Computed values

Q: What does DFT (PBEsol) give for BaAlGeH (P3m1) (-1.5% uniaxial strain along [0001])?
A: The computed smallest direct gap is 1.167 eV.

Experiment gives PbBiO2Cl (Cmcm) an optical gap of 2.45 eV (at an unstated temperature, by diffuse reflectance, on a powder).
Task: estimate the DFT (PBE) result for perite (PbBiO2Cl).
Answer: computed smallest direct gap 2.024 eV